When TaTe4 (P4cc) is measured, the volume is 28.89 Å³/atom (diffraction). According to optB86b-vdW, TaTe4 (tantalum tetratelluride) [P4/mcc, tetragonal] has a volume per atom of 29 Å^3/atom.

At the r²SCAN level, Na3TmHg2Pb2 [P4/mmm, tetragonal] shows a volume per atom of 26 Å^3/atom.

At the r²SCAN+rVV10, from the optical spectrum level, NaCaTa2N4 [R-3m] shows an ω_p,intra of 3.67 eV.

At the PBEsol level, IrZn2 [P4/mmm, tetragonal] shows a λ⟨ω²⟩ of 53 meV² and an ω_ln of 13.2 meV.

According to phonons alone in PBEsol, at 300 K, CaAuSn [F-43m, cubic] has an electron λ_mfp(300 K) of 5.1 nm.

At the r²SCAN level, Li3Si [Fm-3m, cubic] shows a theoretical bandgap of 0.0 eV.

When BaAl2O4 (P63) is measured, the optical gap is 6.5 eV (roughly, at 10 K, by ultraviolet excitation spectroscopy, on a powder). According to HSE06, BaAl2O4 (barium aluminate) [I-4, tetragonal] has a theoretical bandgap of 5.9 eV.

According to r²SCAN, MgMnS4 [P2_1/c, monoclinic] has a volume per atom of 19 Å^3/atom.

According to HSE06, MgTa2O6 [P42/mnm] has a magnetic moment of 0.0 Bohr magnetons per atom.

According to r²SCAN, ZrCuSn [P6_3mc, hexagonal] has an electrical resistivity at 300 K of 46 μΩ cm.

According to HSE06, Cs2KBi [F-43m, cubic] has a theoretical minimum direct band gap of 1.03 eV.

According to PBEsol, ScRhH2 [P4/mmm, tetragonal] has a coherence length ξ of the defect-free superconductor of 283 nm, a λ⟨ω²⟩ of 1467 meV², a superconducting gap variation over the Fermi surface of 64 %, a clean-limit London penetration depth of 44 nm and an ω_ln of 25.3 meV.

According to HSE06, Ca6SiN2Se [Imm2, orthorhombic] has a volume per atom of 22 Å^3/atom.

At the r²SCAN+D4 level, LiBiOS [P4/nmm, tetragonal] shows an E_f of -1.2 eV atom⁻¹.

At the PBEsol level, Pt2Ga2Sn [P-3m1] shows an E_f of -0.5 eV atom⁻¹.

At the r²SCAN level, Mg3AlN3 [R3m, rhombohedral] shows an electronic contribution to the dielectric constant of 4.64, a wavenumber of the softest optical phonon of 159 cm^-1, a highest zone-centre phonon wavenumber with the longitudinal-optical (LO) correction of 809 cm^-1 and a width of the negative-permittivity region between 770 and 1250 cm⁻¹ of 6 cm^-1.